Simulation summary

calcite CCaO3, ε_biax = +1.5% in the (10-10) plane / MN12-SX / calculated direct band gap: 7.292 eV
Fr2NbOF5 [I4mm], -3% uniaxial strain along [100] / r2SCAN+rVV10 / calculated direct band gap: 4.949 eV
AlGa2PSb2 [P3m1] / PBEsol (remark: doubtful: the gap is so narrow that the bands may be crossed or inverted) / calculated direct band gap: 0.129 eV
MgHg2Zn3Te6 [P3m1] / r2SCANh / calculated direct band gap: 1.256 eV
AsBaBrMg [P4/nmm], +2% biaxial (110) strain at constant perpendicular cell length / MS2 / calculated direct band gap: 1.621 eV
AgBiBr6Cs2 [Fm-3m], under 4 GPa pressure / HSE03 / calculated direct band gap: 3.058 eV; vs lab value: AgBiBr6Cs2 (Fm-3m): smallest direct gap 2.5 eV (film, optical absorption)
BaCu2GeS4 [P3_121] / HSE06 / calculated direct band gap: 2.415 eV; vs lab value: band gap 2.49 eV (UV-vis diffuse reflectance)
MgS2 [Pnnm], on the lattice of MgSe2 / DD-r2SCANH / calculated direct band gap: 3.470 eV
In3CuCl4 [I-42m] / AM05 / calculated direct band gap: 1.671 eV
ordered Li2Sn0.5Si0.5S3 [Cm] / PBEsol / calculated direct band gap: 2.436 eV
Ga2AlBP4 [Amm2], -4.5% uniaxial strain along [010], other dimensions held / HSE06 / calculated direct band gap: 1.490 eV
foordite (Nb2O6Sn), under uniaxial strain of -3.6% in the [100] direction / LDA / calculated direct band gap: 1.783 eV
GeSSeSr [P4/mmm] / TPSSh / calculated direct band gap: 1.151 eV
MgZnO2 [Cmmm], -1.5% biaxial strain in the (001) plane / r2SCAN0 / calculated direct band gap: 4.785 eV; vs lab value: MgZnO2 (alloy, P63mc): band gap 4.5 eV (film)
zinc-blende BeSe [F-43m], +1.5% shear strain between [001] and [110] / HSE06 / calculated direct band gap: 5.296 eV; vs lab value: unstrained BeSe (zincblende, F-43m): smallest direct gap 5.5 eV (direct gap at zone centre)
chalcopyrite As2GeZn, ε = -3% along [100], all other strain components zero / r2SCAN / calculated direct band gap: 0.740 eV; vs lab value: unstrained As2GeZn (I-42d): band gap 1.15 eV
F6HgNi [R-3] / HSE06 / calculated direct band gap: 3.355 eV
Cs2Zn3Zr2S8 [P-1] / PBEsol / calculated direct band gap: 1.862 eV
ordered AlP0.375As0.5Sb0.125 [Pm] / r2SCAN+D3(BJ)-ATM / calculated direct band gap: 1.106 eV
RbN3 [R-3m] / HSE06 / calculated direct band gap: 5.408 eV
PS2 [C2/m] / HSE06+D3(BJ) / calculated direct band gap: 2.086 eV
ringwoodite (Mg2O4Si), ε_biax = -2.4% in the (001) plane / r2SCAN / calculated direct band gap: 6.236 eV; vs lab value: unstrained Mg2O4Si (forsterite, Pnma): optical gap 7.5 eV (single crystal, onset of absorption, possibly excitonic, band gap may be higher, optical transmission)
CaLiP [P6_3/mmc] / rev-vdW-DF2 / calculated direct band gap: 1.499 eV
MgTe [P4_2/mnm], under 1.5 GPa pressure / GW (G0W0@r2SCAN) / calculated direct band gap: 4.197 eV; vs lab value: MgTe (F-43m) at ambient pressure: band gap 3.5 eV (quoted in the Experimental column of Table 1)
ordered In0.25Al0.75As0.25Sb0.75 [Cm], under 2 GPa pressure / HSE06 / calculated direct band gap: 1.091 eV
Al2In2N7Sc3 [R-3m], ε_biax = -1% in the (0001) plane / r2SCAN / calculated direct band gap: 1.516 eV
CaMgSi [F-43m] / DD-r2SCANH / calculated direct band gap: 1.741 eV; vs lab value: CaMgSi (Pnma): band gap 0.26 eV (photoemission)
MgAs2O6 [P-31m], -2.4% uniaxial strain along [11-20] / HSE06 / calculated direct band gap: 5.827 eV / strain energy: 6.028 meV per atom / uniaxial stress (+ tensile, − compressive): -8.073 GPa
HOScSe [P2_1/m], constrained to the YHOSe lattice / HISS / calculated direct band gap: 3.429 eV
ordered Cd0.2Zn0.8S0.4Se0.6 [R3m] / DSH / calculated direct band gap: 2.855 eV
SZn [P6_3mc] / CAM-B3LYP / calculated direct band gap: 5.999 eV; vs lab value: SZn (sphalerite, F-43m): band gap 3.54 eV (298 K)
ordered In0.5Ga0.5P0.25Sb0.75 [Cm], under 3 GPa pressure / SG4 / calculated direct band gap: 0.168 eV